First-principles data

According to r2SCAN, the Sr-Fe-Ir compound Sr2FeIr2 [Immm] has a magnetisation of 0.039 T and a spin polarisation at Fermi level of -11 %.

At the r2SCAN level, the cobalt rhodium sulfide Co5RhS8 [F-43m] shows a magnetisation of 0.001 T.

According to r2SCAN, U3VSb5 [P63/mcm] has a magnetisation of 0.51 T and a spin polarisation at Fermi level of 65 %.

At the r2SCAN+rVV10 level, the Sr-Zn-Bi compound Sr8ZnBi5 [I-4] shows a magnetisation of 0.023 T and a spin polarisation at Fermi level of 100 %.

At the r2SCAN level, Ca6Rh2Au [Immm] shows a magnetisation of 0.020 T and a spin polarisation at Fermi level of 14 %.

At the r2SCAN level, the Fe-Ni-Pd compound FeNi6Pd [P4/mmm] shows a magnetisation of 0.97 T and a spin polarisation at Fermi level of -66 %.

At the r2SCAN level, the Ta-Fe-Co compound TaFeCo [Imma] shows a magnetisation of 0.93 T and a spin polarisation at Fermi level of 18 %.

According to r2SCAN, Mn3Rh4Sn [I4/mmm] has a magnetisation of 1.36 T and a spin polarisation at Fermi level of 45 %.

At the r2SCAN+U level, Mo1 Na1 O8 Pu1 W1 [I-4] shows a magnetisation of 0.36 T.

According to r2SCAN+U+rVV10, the strontium manganese chloride SrMn5Cl12 [C2/m] has a magnetisation of 0.13 T.

At the r2SCAN level, the Ni-Rh-Pt compound Ni3Rh2Pt6 [P-1] shows a magnetisation of 0.56 T and a spin polarisation at Fermi level of -40 %.

According to r2SCAN+U, the lithium thallium neptunium chloride LiTlNpCl6 [P-31c] has a magnetisation of 0.13 T.

According to r2SCAN, the La-Co-Ni compound LaCo3Ni2 [P6/mmm] has a magnetisation of 0.69 T and a spin polarisation at Fermi level of -65 %.

According to r2SCAN+rVV10, Mn3 S4 Se2 [P3m1] has a magnetisation of 0.61 T and a spin polarisation at Fermi level of 97 %.

According to r2SCAN+U+rVV10, the rubidium lithium molybdenum bromide RbLi2MoBr8 [P-1] has a magnetisation of 0.034 T and a spin polarisation at Fermi level of 92 %.

At the r2SCAN+rVV10 level, C6H14CuO8 [P21/c] shows a magnetisation of 0.050 T.

At the r2SCAN level, Ce1 Ge1 Mn2 N1 [Cmcm] shows a magnetisation of 0.14 T and a spin polarisation at Fermi level of 85 %.

At the r2SCAN level, C2 F1 Na2 O6 Yb1 [C2/c] shows a magnetisation of 0.080 T.

At the r2SCAN level, the Nb-Fe compound NbFe3 [Fm-3m] shows a magnetisation of 1.32 T and a spin polarisation at Fermi level of 28 %.

According to r2SCAN, the vanadium manganese germanide V3Mn4Ge [Pmmm] has a magnetisation of 0.53 T and a spin polarisation at Fermi level of 82 %.

At the r2SCAN level, the Ce-Os compound Ce3Os [Pnma] shows a magnetisation of 0.36 T and a spin polarisation at Fermi level of 49 %.

At the r2SCAN level, CoPt9In2 [P4/mmm] shows a magnetisation of 0.21 T and a spin polarisation at Fermi level of 3 %.

According to r2SCAN, the indium rhodium sulfide InRh5S8 [F-43m] has a magnetisation of 0.092 T and a spin polarisation at Fermi level of -99 %.

According to r2SCAN, the Sr-Ca-Rh compound SrCa3Rh [Pm] has a magnetisation of 0.017 T and a spin polarisation at Fermi level of 6 %.

At the r2SCAN+rVV10 level, C14H13ClCuN2O6 [P-1] shows a magnetisation of 0.033 T.

At the r2SCAN+U level, the calcium copper mercury fluoride CaCuHg2F8 [P-1] shows a magnetisation of 0.072 T.

At the r2SCAN level, the Fe-Pt compound Fe3Pt [Immm] shows a magnetisation of 2.07 T and a spin polarisation at Fermi level of -63 %. Measurements on Fe0.75Pt0.25 (Pm-3m) find a saturation moment per atom of 2.15 μB.

According to r2SCAN, the lithium europium hafnium fluoride Li2EuHfF8 [I-4] has a magnetisation of 0.56 T.

At the r2SCAN+U level, Cr2 La1 Mo2 O12 Sr3 [Pm] shows a magnetisation of 0.14 T.

According to r2SCAN, the Ir-Cu compound IrCu5 [C2/m] has a magnetisation of 0.065 T and a spin polarisation at Fermi level of 17 %.

According to r2SCAN, the Sr-Ir-Zn compound Sr3Ir7Zn2 [R-3m] has a magnetisation of 0.050 T and a spin polarisation at Fermi level of -26 %.

According to r2SCAN+U+rVV10, PbCu2MnCl8 [P-1] has a magnetisation of 0.12 T and a spin polarisation at Fermi level of 100 %.